(110)-oriented germanium surface, H-terminated 12.1 Å slab
functional: PBE+D3(BJ)
E_vac − E_CBM: 3.76 eV

WMoS3O in #38
functional: DFT (r2SCAN)
average DOS within approximately ±0.4 eV of the Fermi level: 0.538 states/eV per atom

(11-20)-oriented SiTiN2 surface in #166, slab thickness = 6.9 Å
functional: DFT-PBEsol
WF: 4.17 eV

Al2TeSe in #156, substitutional Sb impurity at the Te site (site 1 of 2), substituted fraction x = 1/8
functional: r2SCAN+D3(BJ)
lattice parameter a: 3.916 Å
lattice parameter c: 16.61 Å
mean dopant–neighbour distance over the 3 closest atoms: 2.629 Å
change in average atomic volume: -1.307 %

Cu4SbAs in P4mm, Ga substituting for As, 1 in 4
functional: optB88-vdW
remark: doubtful: it includes the strain energy of another functional's geometry
substitution energy: -0.19 eV

W3MoSe8 in #187, neutral Se antisite on the W site (site 2 of 2), supercell size: 36 atoms
functional: r2SCAN+rVV10
calculated energy of the lowest unoccupied state relative to the highest occupied state: 0.000 eV

(100)-oriented HfNi2Si2 surface in #139, slab thickness = 9.3 Å
functional: DFT-PBEsol
γ_surf: 2.51 J m⁻²

Bi2Sb2SeTe5, sheet
functional: DFT-PBEsol
lattice parameter a: 4.249 Å
unit cell dimension b: 7.370 Å
thickness excluding van der Waals radii: 7.463 Å

Ga2TeSe in R3m, sheet, 1 layer
functional: PBE+D3(BJ)
average distance from each atom to its closest neighbor: 2.514 Å
thickness excluding van der Waals radii: 4.908 Å
lattice parameter a: 3.930 Å

GdNi5 in #191
functional: PBEsol+U
average DOS within approximately ±0.4 eV of the Fermi level: 1.185 states/eV per atom
spin polarisation of the electronic states near the Fermi level: 29.54 %
maximum local spin moment: 6.943 Bohr magnetons

In4GaP5 in #44
functional: PBE0@PBE
calculated energy band gap: 2.09 eV
observed: Ga0.2In0.8P (alloy, F-43m): band gap 1.54 eV (single crystal, 300 K, direct, absorption)

BeSO4 in I-4, neutral F interstitial, 30-atom cell, from the pure elements
functional: DFT-PBE
remark: doubtful: it includes the strain energy of another functional's geometry
formation energy: 1.14 eV

molybdenum
functional: WC
average volume per atom: 15.4 A^3/atom
observed: volume 15.58 Å³/atom (diffraction)

rutile SnO2 in P42/mnm, (100) surface, 7.2 Å film
functional: RPBE+D3
calculated lowest direct band-gap energy E_dir: 1.633 eV
observed: bulk SnO2 (P42/mnm): band gap 3.5 eV (approximate)

(110)-oriented Mg4Ag5Cd surface in #123, slab thickness = 9.5 Å
functional: DFT-PBE
average distance from each atom to its closest neighbor: 2.860 Å
height difference between the highest and lowest nuclei in the film: 7.488 Å
separation of the closest pair of atoms: 2.826 Å

TiIrO4 in Cmmm
functional: MACE-MPA-0 (machine-learned potential)
average volume per atom: 11.1 A^3/atom

WMoSe3Te in #156
functional: hybrid DFT (HSE06)
calculated largest Eg near the Fermi energy: 1.185 eV
calculated energy of the lowest unoccupied state relative to the highest occupied state: 1.185 eV

SnGeS2Se2 in #6, 2D sheet, 1 monolayer
functional: r2SCAN+rVV10
calculated lowest direct band-gap energy E_dir: 0.663 eV

Mo3WS8 in #44, neutral S monovacancy (site 2 of 4), 24-atom supercell, referenced to the pure elements
functional: r2SCAN+D3(BJ)
formation energy: 3.40 eV

ScPdZnAl in F-43m
functional: DFT-PBE
formation energy per atom: -0.66 eV atom⁻¹

Al5PAs4 in #8
functional: PET-MAD-S 1.6 (machine-learned potential)
lowest q = 0 optical phonon frequency ν_opt (minus sign if imaginary): 90.11 cm^-1

GaAlP2 in #156, substitutional In impurity at the Ga site, substituted fraction x = 1/9
functional: DFT-PBE
lattice parameter a: 3.903 Å
lattice parameter c: 6.410 Å
mean dopant–neighbour distance over the 4 closest atoms: 2.533 Å
change in average atomic volume: 1.319 %

hexagonal diamond (carbon)
functional: DFT (r2SCAN)
lattice parameter a: 2.503 Å
lattice parameter c: 4.169 Å
observed: a = 2.518, c = 4.178 Å (polycrystal, XRD)

lithium aluminide, (110)-oriented film, around 11 angstroms thick, outermost lithium swapped out for zinc
functional: DFT-PBEsol
WF: 4.31 eV